We ran HSE06 on Mg2BeS3 (Cmc2_1) and found that its atomic volume is 19.5 Å³ per atom.
We ran r²SCAN+rVV10 on CaPb2O2Br2 (Pnma) and found that its atomic volume is 23.9 Å³ per atom.
When Rb2BaAu4 (I-42d) is calculated with r²SCAN, the atomic volume is 35.1 Å³ per atom.
When BAs (P42/mnm) is calculated with r²SCAN, the atomic volume is 14.4 Å³ per atom. As measured, BAs (F-43m) has a volume of 13.63 Å³/atom (diffraction).
When HfHgB (P-3m1) is calculated with r²SCAN, the atomic volume is 15.6 Å³ per atom.
When B2O3 (P1) is calculated with r²SCAN, the atomic volume is 13.5 Å³ per atom. Measurements on B2O3 (P3121) find a volume of 9.05 Å³/atom (diffraction).
We ran r²SCAN on NaTa7Nb2C9 (P4/mmm) and found that its atomic volume is 12.1 Å³ per atom.
When SrAuAl (P-6m2) is calculated with r²SCAN, the atomic volume is 25.9 Å³ per atom.
We ran r²SCAN on Ta4Ga2C3 (P-3m1) and found that its atomic volume is 13.4 Å³ per atom.
When CoNi8Cu6 (I4/m) is calculated with r²SCAN, the atomic volume is 10.9 Å³ per atom.
When CsAg7Bi8F32 (P4/mmm) (spin polarization neglected) is calculated with r²SCAN0, the atomic volume is 15.5 Å³ per atom.
We ran r²SCAN on Ba2CuRuO6 (P6_3/mmc) and found that its atomic volume is 13.3 Å³ per atom.
When Zr3Co39Ga38 (P4) is calculated with r²SCAN, the atomic volume is 12.1 Å³ per atom.
When Sc2Ti2C3 (R-3m) is calculated with r²SCAN, the atomic volume is 13.2 Å³ per atom.
We ran r²SCAN on SmNi4Sn2 (I4/mcm) and found that its atomic volume is 16.2 Å³ per atom.
We ran rev-vdW-DF2 on RuOsS4 (P2_1/c) and found that its atomic volume is 15.0 Å³ per atom.
We ran r²SCAN on NaInB2N2 (P6_3/mmc) and found that its atomic volume is 17.4 Å³ per atom.
When CsSc3Ru2Sn (I4/mmm) is calculated with r²SCAN, the atomic volume is 25.1 Å³ per atom.
We ran r²SCAN on MgBr2 (P-31m) and found that its atomic volume is 25.9 Å³ per atom.
We ran HSE06 on Cu2Ga2SeS3 (C2) and found that its atomic volume is 19.7 Å³ per atom.
We ran r²SCAN on MnGaAl2 (I4/mmm) and found that its atomic volume is 14.6 Å³ per atom.
We ran r²SCAN on ZnBe4Te5 (I-4) and found that its atomic volume is 23.7 Å³ per atom.
We ran r²SCAN+rVV10 on BaHfTe3 (Pnma) and found that its atomic volume is 33.4 Å³ per atom.
When Al32O45 (R32) is calculated with r²SCAN, the atomic volume is 8.8 Å³ per atom.
When zinc-blende ZnSe (F-43m) is calculated with r²SCAN+rVV10, the atomic volume is 22.5 Å³ per atom. In the lab, it shows a volume of 22.55 Å³/atom (diffraction).
We ran r²SCAN+rVV10 on MgBe3Se3S (Pm) and found that its atomic volume is 18.4 Å³ per atom.
We ran r²SCAN on Lu4Sn3O12 (P-1) and found that its atomic volume is 12.6 Å³ per atom.
We ran PBE0 on LuAlO3 perovskite and found that its atomic volume is 9.9 Å³ per atom.
When NaSr4CuNi4Ga2Te4O24 (P-1) is calculated with r²SCAN+U, the atomic volume is 13.4 Å³ per atom.
We ran r²SCAN on Ca2Ru2Al2B (P4/mmm) and found that its atomic volume is 19.7 Å³ per atom.
When Li2Mg7Zn3O11 (P4/mmm) is calculated with r²SCAN, the atomic volume is 9.7 Å³ per atom.
We ran r²SCAN on LaGdUO6 (C2/m) and found that its atomic volume is 13.8 Å³ per atom.